Computed values

Mg$_2$CaSb$_2$ (space group P-3m1, trigonal), pressure: 6 GPa / DFT-PBEsol / average volume per atom: 24.9 Å³/atom; vs lab value: Mg2CaSb2 (P-3m1) at ambient pressure: volume 28.51 Å³/atom (diffraction)
Y2InSn (space group Amm2) / PET-OMAD-S (machine-learned potential) / average volume per atom: 26.8 Å³/atom